Benchmark for C2H8N4O6Zn (P-1)

### Volume
| source | value | notes |
|---|---|---|
| r²SCAN+rVV10 | 9.13 Å³/atom | calculated |
| experiment | 9.72 Å³/atom | 293 K, diffraction |